| formula | space group | method | result | measured |
|---|---|---|---|---|
| bcc Fe | Im-3m | DFT-LDA | longitudinal sound speed 6.79 km/s; speed of sound (shear) 3.65 km/s; Debye temperature θD 552 K | longitudinal speed of sound = 5.95 km/s (polycrystal, 295 K), transverse speed of sound = 3.24 km/s (polycrystal, 295 K), Debye temperature = 453 K (calorimetric, fitted to heat capacity curve) |
| BiSeI | Pnma | optB86b-vdW | average volume per atom 33 A^3/atom | volume = 32.34 Å³/atom (293 K, diffraction) |